{"formula": "In2AsSb", "sg": "P3m1", "xc": "PET-OMAD-S (machine-learned potential)", "remark": "without LO-TO splitting", "highest zone-center phonon frequency [cm⁻¹]": 198}
{"formula": "Cd2S2SeZn", "sg": "Imm2", "case": "-3.6% uniaxial strain along [010], other dimensions held", "xc": "GGA-PBEsol", "remark": "without LO-TO splitting", "highest zone-center phonon frequency [cm⁻¹]": 326}
{"formula": "WTiV2O8", "sg": "C2/m", "xc": "PET-OMat-S (machine-learned potential)", "remark": "without LO-TO splitting", "highest zone-center phonon frequency [cm⁻¹]": 869}
{"formula": "InSScTe2", "case": "sheet, +2% biaxial strain in its plane", "xc": "GGA-PBEsol", "remark": "without LO-TO splitting", "highest zone-center phonon frequency [cm⁻¹]": 262}
{"formula": "CoFe4NiPd2", "sg": "R3m", "xc": "MACE-MPA-0 (machine-learned potential)", "remark": "without LO-TO splitting", "highest zone-center phonon frequency [cm⁻¹]": 227}
{"formula": "MoWTe4", "case": "sheet, -1.5% biaxial strain in its plane", "xc": "PET-MAD-S 1.6 (machine-learned potential)", "remark": "without LO-TO splitting", "highest zone-center phonon frequency [cm⁻¹]": 272}
{"formula": "N3V2Zr", "sg": "Immm", "xc": "MACE-MPA-0 (machine-learned potential)", "remark": "without LO-TO splitting", "highest zone-center phonon frequency [cm⁻¹]": 546}
{"formula": "tetragonal BaO2", "sg": "I4/mmm", "case": "+1.6% biaxial strain in the (100) plane", "measured": "unstrained BaO2 (I4/mmm): highest zone-centre phonon 843 cm⁻¹ (powder, Raman)", "xc": "GGA-PBEsol", "remark": "without LO-TO splitting", "highest zone-center phonon frequency [cm⁻¹]": 909}